DFT results

Na4IrO4 (I4/m) | PBEsol | a-axis length: 7.096 Å | unit-cell parameter c: 4.704 Å | ρ_calc: 4.882 g/cc | mean NN distance: 2.083 Å | minimum interatomic distance: 1.910 Å; vs observed: a = 7.184, c = 4.725 Å (tetragonal, 300 K, powder XRD)